Computed values

With r2SCAN+SOC, we obtain for W12MoNb2Ta in Fmmm, #69 a near-Fermi-level density of states (DOS, window half-width ≈ 0.4 eV) of 0.385 states/eV per atom.

With PBEsol, we obtain for AgNiSr2 in P63/mmc, #194 a near-Fermi-level density of states (DOS, window half-width ≈ 0.2 eV) of 0.744 states/eV per atom, a G_Hill of 9.66 GPa, a Young's modulus (Voigt–Reuss–Hill average) of 25.69 GPa, an elastic constant C11 of 56.47 GPa, an elastic constant C12 of 32.38 GPa and an elastic constant C13 of 10.33 GPa.

Calculations on Al2AgAsSe2 in I-4m2, #119 with WC yield a softest optical mode frequency at q = 0 (negative if unstable) of 37.04 cm⁻¹.

Calculations on W3TaSSe7 in P3m1, #156 (uniaxial [11-20] strain of -0.5%) with GFN1-xTB (tight binding) yield a near-Fermi-level density of states (DOS, window half-width ≈ 0.4 eV) of 0.335 states/eV per atom, an energy difference ΔE with respect to the unstrained lattice of 0.218 meV/atom and a tension-positive uniaxial stress of -0.731 GPa.

With r²SCAN, we obtain for PbZn2SnSe4 in Pmmm (on the lattice of PbZn2SnS4) a mean nearest-neighbour distance of 2.739 Å and a mean Se-site bond distance (CN = 6) of 2.760 Å.

Calculations on Sn3PbAg2Ca2 in Cm, #8 (at p = 0.5 GPa) with r²SCAN yield a near-Fermi-level density of states (DOS, window half-width ≈ 0.2 eV) of 0.300 states/eV per atom.

Calculations on CV2 in Pbcn (+2% uniaxial strain along [100]) with r²SCAN yield a mean atomic volume of 10.9 A^3/atom. Measurements on unstrained CV2 (Pbcn) find a volume of 10.99 Å³/atom (diffraction).

Calculations on Cd7Ir3 in Im-3m, #229 (-1.5% (111) biaxial strain) with r²SCAN yield a mean atomic volume of 20.8 A^3/atom.